Computed values

compound  symmetry  system  functional  remark  result  expt.
CaGePd (010) surface  P21/c, monoclinic  8.6 Å thick layer  DFT-LDA  -  work function Φ 3.3 eV  -
HfTi4Mo3Si8  Pmm2  As substituting for Si (site 2 of 4), 1 in 16  PET-OMAD-S (machine-learned potential)  -  substitutional energy 0.2 eV  -
lithium hexafluorophosphate (001) surface  Fm-3m, cubic  14.6 Å thick layer  HSE06 hybrid DFT  -  calculated bandgap 10.1 eV  -
AgAlRuTi  I-4m2, tetragonal  -  r2SCAN+rVV10  -  E_f -0.3 eV atom⁻¹  -
ordered Hf0.75Ti0.25As  P3m1, trigonal  -  r2SCAN meta-GGA  -  E_f -1.1 eV atom⁻¹  -
Co3Cu3Ni (010) surface  Imm2, orthorhombic  5.2 Å thick layer  r2SCAN meta-GGA  -  net spin moment 0.9 μB per atom  -
Ti4CuAl3  P3m1  Ga substituting for Al (next to 9 Al and 3 Cu), 1 in 12  r2SCAN meta-GGA  -  D(E) averaged from about 0.4 eV below to about 0.4 eV above EF 0.810 states/eV per atom  -
Al2Ni2PtRu (110) surface  P4mm, tetragonal  3.9 Å thick layer  DFT (PBEsol)  -  surface energy 2.1 J/m2  -
triclinic bismuth orthoniobate  -  -  revM11  -  calculated largest spacing between adjacent energy levels near the Fermi level 9.437 eV; calculated energy of the lowest unoccupied state relative to the highest occupied state 9.437 eV  band gap = 3.36 eV (powder, diffuse reflectance)
Al3As2B3P4  P3m1, trigonal  Vac_As^0 center (4-fold site), pure-element reservoirs, 48-atom supercell  HSE06 hybrid DFT  doubtful: it includes the strain energy of another functional's geometry  energy of formation 2.0 eV  -
ordered GaP0.5As0.5 (010) surface  P21/m, monoclinic  13.7 Å thick layer  DFT (PBEsol)  -  surface energy 0.8 J/m2  -
Cu2PdY4Zn  -  (11-20)-cut slab, roughly 7 Å in thickness, corresponding to a {110} face of the cubic parent  r2SCAN meta-GGA  -  work function Φ 3.3 eV  -
HfZr2Ag  P4/mmm  (110) surface, 8.9 Å film  DFT-LDA  -  work function Φ 3.4 eV  -
GaOs4SnW2  P4/mmm, tetragonal  -  r2SCAN-L  -  D(E) averaged from about 0.4 eV below to about 0.4 eV above EF 0.702 states/eV per atom  -
Cd2HgTe3  P3m1  Zn substituting for Cd (site 4 of 4), 1 in 12  HSE06 hybrid DFT  -  calculated largest spacing between adjacent energy levels near the Fermi level 0.785 eV; calculated energy of the lowest unoccupied state relative to the highest occupied state 0.785 eV  -
dichromium carbide (11-20) surface  R-3m, rhombohedral  6.9 Å thick layer  DFT (PBEsol)  -  net spin moment 0.3 μB per atom  -
BaFeO6Te (11-20) surface  P312, trigonal  7.6 Å thick layer  r2SCAN meta-GGA  -  work function Φ 6.7 eV  -
AsNi2PRh2  P4mm, tetragonal  Cu_Rh center (next to 1 P), site fraction 1/8  r2SCAN meta-GGA  -  substitutional energy 1.7 eV  -
Zr2Ir2CoNiAl2  P-4m2  neutral Zr vacancy, 32-atom cell  r2SCAN meta-GGA  doubtful  D(E) averaged from about 0.4 eV below to about 0.4 eV above EF 0.475 states/eV per atom; spin polarization P close to the Fermi level 16.23 %; total magnetization of the cell 2.69 μB; largest local spin magnetic moment μ_spin 1.512 μB  -
ordered GaAs0.75Sb0.25  P1, triclinic  -  HSE06 hybrid DFT  -  calculated largest spacing between adjacent energy levels near the Fermi level 0.525 eV; calculated energy of the lowest unoccupied state relative to the highest occupied state 0.525 eV  GaAs0.75Sb0.25 (alloy, F-43m): band gap = 1.08 eV (film, 300 K, photoemission)
Pd2Sc2Sn (0001) surface  R-3m, rhombohedral  14.7 Å thick layer  DFT (PBEsol)  -  D(E) averaged from about 0.2 eV below to about 0.2 eV above EF 0.612 states/eV per atom  -
Ge4Mo4Ti3Zr  Pm, monoclinic  -  r2SCAN meta-GGA  -  mean atomic volume 16 Å^3/atom  -
CoAlSi  F-43m  Ga substituting for Co, 1 in 8  r2SCAN meta-GGA  -  lattice parameter along the a axis 5.505 Å; mean dopant–neighbour distance over the 8 closest atoms 2.546 Å; ΔV/V (per-atom volumes) 2.856 %  -
NbW4MoC6  P-6m2  neutral Mo-on-W antisite (site 1 of 2), 48-atom cell  r2SCAN meta-GGA  -  average outward movement of the atoms coordinating the defect site 0.005 Å; displacement d_max of the most displaced host atom 0.007 Å  -